DFT results

We ran HSE06 hybrid DFT on triclinic CaZrGeO5 [P-1] and found that its calculated bandgap energy is 5.7 eV.
We ran r2SCAN meta-GGA on PdAu [I41/amd] and found that its magnetic moment is 0.0 Bohr magnetons per atom.
When the (11-20) surface plane of hexagonal Mg2PtGe [P6_3/mmc] is calculated with r2SCAN meta-GGA, the vacuum work function is 4.2 eV.
When orthorhombic indium vanadate is calculated with derived from HSE06, and from the study of self-trapping (r2SCAN+rVV10, with the carrier's self-interaction removed), with any spin-orbit correction, the calculated energy gap, corrected for any spin-orbit coupling, minus the depth of the self-trapped hole (STH) state measured from the VBM is 3.53 eV.
When GaAl2N3 [Cm] is calculated with HSE06 hybrid DFT, the calculated bandgap energy is 4.7 eV. Experimentally, GaAl2N3 (alloy, P63mc) has a band gap of 4.87 eV (film, optical transmittance and reflectance).
When a fluorine interstitial defect in triclinic Sb8Se3S9 [P-1] is calculated with the study of a defect (r2SCAN+rVV10, against HSE06's band edges), the defect formation energy E_f (EF at midgap, most favorable chemical potentials) is 0.33 eV and the interstitial formation energy at mid-gap (elemental reference) is -2.78 eV.
We ran r2SCAN meta-GGA on orthorhombic Cs3AuSn4 [Pmmn] and found that its calculated bandgap energy is 0.9 eV.
When orthorhombic AgTaS3 [Cmcm] is calculated with the study of doping limits (r2SCAN, against HSE06's band edges), the n-type Fermi-level limit below EC is -0.10 eV and the VBM-referenced Fermi energy at the hole-doping limit is -0.29 eV.